Simulation summary

When a free-standing 2D crystal of monoclinic Mg2VI6 (space group C2/m) (1L) is calculated with r2SCAN+D3(BJ), the formation energy per atom is -1.3 eV per atom.
We ran HSE06 on a neutral missing Al atom (V_Al) in monoclinic NaAlSe2 (space group C2/m) (32-atom host supercell, chemical potentials taken from the elemental phases) and found that its E_f is 5.1 eV.
We ran PET-OMat-S (machine-learned potential) on monoclinic MoAl2Cu3 (space group C2) and found that its formation energy per atom is 0.0 eV per atom.
When cubic Tl2VCl6 (space group Fm-3m) is calculated with HSE06, the magnetic moment is 0.1 μB/atom.
When triclinic PtAu3Ag4 (space group P-1) is calculated with r2SCAN, the unit cell dimension a is 2.889 angstrom, the lattice constant b is 4.953 angstrom and the lattice parameter c is 9.937 angstrom.
When neutral interstitial Sn (Sn_i) in monoclinic SiSn (space group P2/m) (simulation box of 24 atoms) is calculated with PBEsol, the electronic DOS in a window of about ±0.4 eV centered on the Fermi energy is 0.375 states/eV per atom.
When a neutral missing Ga atom (V_Ga) (site 1 of 2) in orthorhombic InGa3N4 (space group Pmm2) (simulation box of 32 atoms) is calculated with GW (G0W0@r2SCAN), the computed highest occupied to lowest unoccupied eigenvalue gap is 0.686 eV.
When orthorhombic Ru3PtCu2Al2 (space group Fmmm) is calculated with WC (remark: doubtful: it includes the strain energy of another functional's geometry), the enthalpy of mixing ΔH_mix from the P4/mmm end members Pt2CuAl and Ru2CuAl is 20.79 meV atom⁻¹.
We ran PBEsol on the (11-20) trigonal KNaGe2As2 surface (space group P3m1) (thickness t = 7.6 Å) and found that its conduction band minimum below the vacuum level is 2.7 eV.
When Sc substituting for Nb in 2H-NbS2 (space group P63/mmc) (12.5% Sc) is calculated with HSE06+D3(BJ) (remark: doubtful: the cells may differ in a second way, such as a distortion that only some of them made, so their differences needn't come from the stated change), the electronic DOS in a window of about ±0.4 eV centered on the Fermi energy is 0.329 states/eV per atom.
When the (0001) surface of Ir (space group P63/mmc) (15.5 Å film) is calculated with PBEsol, the work function φ is 5.7 eV. In experiments on Ir (Fm-3m), the work function is 5.67 eV (one particular crystal face).
When a neutral missing Cd atom (V_Cd) in orthorhombic Sr2CdO3 (space group Imm2) (30-atom host supercell, chemical potentials taken from the elemental phases) is calculated with PBEsol, the E_f is 3.5 eV.
We ran r2SCAN on CaMg2InO (space group P4/mmm) and found that its cell volume per atom is 19 Å^3/atom.
We ran HSE06 on the (100) tetragonal HfNi2B2 surface (space group I4/mmm) (thickness t = 8.5 Å) and found that its computed band gap is 0.0 eV.
We ran r2SCAN+rVV10 on Sb incorporated on the Se sublattice (Sb_Se) (next to 1 Mo and 2 Ti) in triclinic TiMo3Se3Te5 (space group P1) (1 of 6 replaced) and found that its unit cell dimension a is 3.476 angstrom, its lattice constant b is 6.071 angstrom, its lattice parameter c is 14.24 angstrom, its doped-site bond distance d_avg, averaged over the 3 nearest neighbours is 2.771 angstrom and its lattice volume change on a per-atom basis is 0.950 %.
We ran optB86b-vdW on BeGeN2 (space group Pna21) and found that its computed band gap is 3.7 eV. Measurements on BeGeN2 (Pmc21) find a band gap of 4.9 eV (powder, diffuse reflectance).